orthorhombic OsB₂
functional: HSEsol
second-order elastic constant C33: 853 GPa
second-order elastic constant C44: 224 GPa
second-order elastic constant C66: 217 GPa

ZrSiO4 [I41/amd]
functional: B3LYP
second-order elastic constant C33: 471 GPa
second-order elastic constant C44: 108 GPa
second-order elastic constant C66: 50.7 GPa
expt.: C33 = 489.3 GPa (zircon, single crystal, 298 K, nonmetamict), C44 = 113.3 GPa (zircon), C66 = 48.92 GPa (zircon, 293 K, resonant ultrasound spectroscopy)

rhombohedral Bi₂Te₃
functional: r²SCAN
second-order elastic constant C33: 13.9 GPa
second-order elastic constant C44: 7.1 GPa
second-order elastic constant C66: 21.8 GPa
expt.: C33 = 52 GPa (Brillouin scattering near the c axis), C44 = 27.38 GPa (single crystal, 300 K), C66 = 23.35 GPa (single crystal, 300 K, sound velocity)

cubic As3 Rh1 [Im-3]
functional: revPBE+D3
second-order elastic constant C33: 248 GPa
second-order elastic constant C44: 74.1 GPa
second-order elastic constant C66: 74.1 GPa

γ'-MoC [P6₃/mmc]
functional: r2SCAN+D3
second-order elastic constant C33: 502 GPa
second-order elastic constant C44: 160 GPa
second-order elastic constant C66: 192 GPa

defect stannite HgIn₂Te₄
functional: GGA-PBEsol
second-order elastic constant C33: 38.3 GPa
second-order elastic constant C44: 18.4 GPa
second-order elastic constant C66: 24.7 GPa
expt.: C33 = 44.7 GPa (defect stannite, single crystal, ultrasonic pulse superposition), C44 = 21.4 GPa (defect stannite, single crystal, 77 K, ultrasonic), C66 = 24.1 GPa (defect stannite, single crystal, 77 K, ultrasonic)

hcp Co [P6₃/mmc]
functional: RPBE
second-order elastic constant C33: 375 GPa
second-order elastic constant C44: 87.9 GPa
second-order elastic constant C66: 86.3 GPa
expt.: C33 = 358 GPa (hcp, single crystal), C44 = 75.5 GPa (hexagonal, single crystal, adiabatic), C66 = 71 GPa (hcp, 298 K)

h-LuMnO₃ [P6₃cm]
functional: HSE
second-order elastic constant C33: 360 GPa
second-order elastic constant C44: 109 GPa
second-order elastic constant C66: 61.0 GPa

CaTi2O4-type MgCr₂O₄
functional: r2SCAN+rVV10
second-order elastic constant C33: 394 GPa
second-order elastic constant C44: 134 GPa
second-order elastic constant C66: 138 GPa

CoCO3 [R-3c]
functional: BLYP
second-order elastic constant C33: 136 GPa
second-order elastic constant C44: 38.6 GPa
second-order elastic constant C66: 51.9 GPa

AlB2-type VB₂
functional: r2SCAN+rVV10
second-order elastic constant C33: 520 GPa
second-order elastic constant C44: 239 GPa
second-order elastic constant C66: 300 GPa

Nb2SnC MAX phase [P63/mmc]
functional: rev-vdW-DF2
second-order elastic constant C33: 261 GPa
second-order elastic constant C44: 105 GPa
second-order elastic constant C66: 79.7 GPa

cubic Ce1 S1 [Fm-3m]
functional: r2SCAN+D3
second-order elastic constant C33: 208 GPa
second-order elastic constant C44: 26.7 GPa
second-order elastic constant C66: 26.7 GPa

CeCu2Si2 [I4/mmm]
functional: revTPSS
second-order elastic constant C33: 213 GPa
second-order elastic constant C44: 102 GPa
second-order elastic constant C66: 79.3 GPa

hexagonal MgB₂
functional: B3LYP
second-order elastic constant C33: 292 GPa
second-order elastic constant C44: 65.4 GPa
second-order elastic constant C66: 190 GPa

C-type Lu₂O₃
functional: r²SCAN
second-order elastic constant C33: 248 GPa
second-order elastic constant C44: 83.3 GPa
second-order elastic constant C66: 83.3 GPa

half-Heusler TiNiSn
functional: PBE0
second-order elastic constant C33: 252 GPa
second-order elastic constant C44: 76.4 GPa
second-order elastic constant C66: 76.4 GPa

orthorhombic B1 Fe1 O4 Pb1 [Pnma]
functional: BEEF-vdW
second-order elastic constant C33: 110 GPa
second-order elastic constant C44: 56.8 GPa
second-order elastic constant C66: 30.4 GPa

O1 Zn1
functional: LAK
second-order elastic constant C33: 241 GPa
second-order elastic constant C44: 40.4 GPa
second-order elastic constant C66: 42.1 GPa
expt.: C33 = 210.9 GPa (single crystal, 300 K), C44 = 44.3 GPa (wurtzite), C66 = 44.6 GPa (wurtzite)

cubic Ba [Im-3m]
functional: r2SCAN+rVV10
second-order elastic constant C33: 13.3 GPa
second-order elastic constant C44: 9.3 GPa
second-order elastic constant C66: 9.3 GPa
expt.: C44 = 9.5 GPa (300 K, inelastic neutron scattering)

rock-salt EuTe [Fm-3m]
functional: optB86b-vdW
second-order elastic constant C33: 106 GPa
second-order elastic constant C44: 15.5 GPa
second-order elastic constant C66: 15.5 GPa
expt.: C44 = 16.3 GPa (single crystal, 77.6 K, ultrasonic velocities)

xenotime HoPO₄
functional: vdW-DF3-opt2
second-order elastic constant C33: 374 GPa
second-order elastic constant C44: 77.5 GPa
second-order elastic constant C66: 18.2 GPa

monoclinic Al3 H3 Mn2 O14 Si3 [P2₁/m]
functional: AM05
second-order elastic constant C33: 263 GPa
second-order elastic constant C44: 56.3 GPa
second-order elastic constant C66: 86.2 GPa

Be2C [Fm-3m]
functional: RPBE
second-order elastic constant C33: 555 GPa
second-order elastic constant C44: 194 GPa
second-order elastic constant C66: 194 GPa

rhodochrosite (MnCO₃) [R-3c]
functional: r2SCAN0
second-order elastic constant C33: 132 GPa
second-order elastic constant C44: 46.1 GPa
second-order elastic constant C66: 66.1 GPa
expt.: C33 = 133 GPa (Brillouin scattering), C44 = 44.5 GPa (Brillouin scattering), C66 = 66 GPa (Brillouin scattering)

rhombohedral BiFeO₃ [R3c]
functional: rev-vdW-DF2
second-order elastic constant C33: 141 GPa
second-order elastic constant C44: 35.6 GPa
second-order elastic constant C66: 44.4 GPa
expt.: C44 = 40 GPa (by acoustic pump-probe spectroscopy, on a single crystal)

B2 TiFe
functional: B3LYP
second-order elastic constant C33: 429 GPa
second-order elastic constant C44: 111 GPa
second-order elastic constant C66: 111 GPa
expt.: C44 = 74.9 GPa (B2 (CsCl type), ultrasonic resonance and velocity)

zinc-blende GaSb [F-43m]
functional: rVV10
second-order elastic constant C33: 68.6 GPa
second-order elastic constant C44: 34.7 GPa
second-order elastic constant C66: 34.7 GPa
expt.: C44 = 43.2 GPa (300 K)

hcp Tm [P6₃/mmc]
functional: revPBE
second-order elastic constant C33: 86.6 GPa
second-order elastic constant C44: 28.4 GPa
second-order elastic constant C66: 28.4 GPa
expt.: C33 = 81.5 GPa (ultrasonic velocities at room temperature), C44 = 28.2 GPa (ultrasonic velocities at room temperature)

zinc-blende SiC
functional: HSEsol
second-order elastic constant C33: 421 GPa
second-order elastic constant C44: 263 GPa
second-order elastic constant C66: 263 GPa
expt.: C44 = 256 GPa (β, single crystal, 298 K)

C16 Zr₂Ni
functional: r2SCAN+D4
second-order elastic constant C33: 162 GPa
second-order elastic constant C44: 24.7 GPa
second-order elastic constant C66: 4.7 GPa
expt.: C33 = 144.8 GPa (single crystal, 293 K), C44 = 23.99 GPa (single crystal, 293 K), C66 = 9.66 GPa (single crystal, 293 K)

NbN [Fm-3m]
functional: AM05
second-order elastic constant C33: 748 GPa
second-order elastic constant C44: 80.9 GPa
second-order elastic constant C66: 80.9 GPa
expt.: C44 = 117 GPa (295 K, neutron scattering)